DFT results

Within SevenNet-0 (machine-learned potential), Ge<sub>5</sub>Si in Imm2 is found to have a volume of 23.0 Å³ per atom.

Within EAM (force field), B19 TiPt in Pmma is found to have a volume of 16.2 Å³ per atom. As measured, TiPt (Pm-3m) has a volume of 16.26 Å³/atom (diffraction).

NaMnH<sub>4</sub> in Cmmm was studied in PBEsol, where its volume equals 9.9 Å³ per atom.

rhombohedral aluminium carbide was studied in r2SCAN, where its volume equals 11.4 Å³ per atom. In experiments on Al4C3 (R-3m), the volume is 11.42 Å³/atom (diffraction).

Within PBEsol, ordered Hf<sub>0.5</sub>Ti<sub>0.5</sub>O<sub>2</sub> in P2<sub>1</sub>/m (+1.2% uniaxial strain along [010]) is found to have a volume of 10.6 Å³ per atom.

Within PBEsol, CaLaScO<sub>4</sub> in I4mm is found to have a volume of 14.4 Å³ per atom.

Ag<sub>7</sub>CuNi<sub>4</sub>Sn<sub>4</sub> in Pm (-2% biaxial strain in the (010) plane) was studied in MACE-MPA-0 (machine-learned potential), where its volume equals 16.6 Å³ per atom.

Within PBE+D3(BJ), hexagonal cadmium(II) sulfide (-2% uniaxial strain along [11-20]) is found to have a volume of 25.1 Å³ per atom. Experimentally, unstrained CdS (P63mc) has a volume of 25.12 Å³/atom (diffraction).

cubic barium titanium oxide in Pm-3m was studied in PW91, where its volume equals 13.1 Å³ per atom. Measurements on BaTiO3 (Pm-3m) find a volume of 12.87 Å³/atom (diffraction).

Within PET-OMAD-S (machine-learned potential), silver niobium oxide in Cmcm is found to have a volume of 11.9 Å³ per atom. In experiments on AgNbO3 (Pbcm), the volume is 12.15 Å³/atom (292 K, diffraction).

Cd4ZnSe5 in I-4m2 (+0.8% uniaxial strain along [001]) was studied in Stillinger-Weber (force field), where its volume equals 26.7 Å³ per atom.

Ga<sub>7</sub>P<sub>4</sub>Sb<sub>3</sub> in Cm was studied in PBE, where its volume equals 24.4 Å³ per atom.

paraelectric LN was studied in MACE-MPA-0 (machine-learned potential), where its volume equals 11.2 Å³ per atom. Experimentally, it has a volume of 10.29 Å³/atom (diffraction).

Pt3Zn5 in Pmm2 was studied in PBE, where its volume equals 14.8 Å³ per atom.

Ti2CN in P-6m2 was studied in PET-OMAD-S (machine-learned potential), where its volume equals 11.4 Å³ per atom.

half-Heusler NiMnSb in F-43m was studied in PW91, where its volume equals 17.4 Å³ per atom. Measurements on it find a volume of 17.35 Å³/atom (diffraction).